Computed values

| compound | symmetry | case | method | result | measured |
|---|---|---|---|---|---|
| Cu2HgI4 | I-4 | - | hybrid DFT (HSE06) | theoretical band gap 1.74 eV | Cu2HgI4 (I-42m): band gap 1.96 eV (film, optical measurement) |
| LiVO$_2$ | I4$_1$/amd | - | r2SCAN+U | net moment 0.00 μB per atom | - |
| YPt$_5$ | P6/mmm | - | DFT (r2SCAN) | density 16.22 g/cm³; states at Fermi level 0.68 per eV per atom | - |
| delafossite copper gallium oxide | R$\bar{3}$m | - | DFT (r2SCAN) | harmonic heat capacity per volume at 298 K by r2SCAN 2.92 MJ/(m³·K) | - |
| RhSn4 | P3121 | - | r2SCAN, from the Fermi surface | mean plasma frequency 2.27 eV | - |
| ordered Cs$_{0.5}$K$_{0.5}$MgF$_3$ | P6$_3$/mmc | - | DFT (r2SCAN) | volume 14.8 Å³ per atom | - |
| AuHgPb | F$\bar{4}$3m | - | DFT (r2SCAN) | volume 26.1 Å³ per atom | - |
| Pd$_3$H$_4$ | Pm$\bar{3}$m | - | DFT (r2SCAN) | energy of formation -0.03 eV per atom | - |
| GaTeCl | P1 | - | r2SCAN+D4 | net moment 0.00 μB per atom | - |
| Cs2TiBr6 | Fm-3m | - | r2SCAN+rVV10 | volume 33.2 Å³ per atom | - |
| AgGeI3 | P6322 | temperature: 300 | PET-OMAD, anharmonic (SCPH) (on a structure that the potential relaxed and DFT didn't) | lowest static frequency in the superlattice at 300 K by SCPH in a learned potential 12 cm⁻¹; static frequency of the softest mode that doubles the cell at 300 K by SCPH in a learned potential 16 cm⁻¹; anharmonicity σ at 300 K by SCPH in a learned potential 0.53; vibrational free energy at 300 K by SCPH in a learned potential -94.1 meV per atom; temperature from which it is stable by SCPH in a learned potential 70 K | - |
| RaBaNH | R$\bar{3}$m | - | DD-r2SCANH with spin-orbit coupling | excess of the least direct gap over the band gap by DD-r2SCANH 0.00 eV | - |